Formula & Symmetry & Case & observed & Method & Remark & Theoretical VBM–CBM gap [eV] \\
\hline
ordered RuGe$_{0.5}$Si$_{0.5}$(100) & P2$_{1}$, no. 4 & 9.6 Å film & bulk RuGe0.5Si0.5 (alloy, P213): band gap 0.2 eV (electrical transport) & PBE0+D3(BJ) & doubtful: the run may have ended in a false, metastable or unconverged electronic or spin state & 0.00 \\
Hf$_{2}$GeSiO$_{8}$ & C2/m, no. 12 & - & - & DFT (r2SCAN) & - & 2.25 \\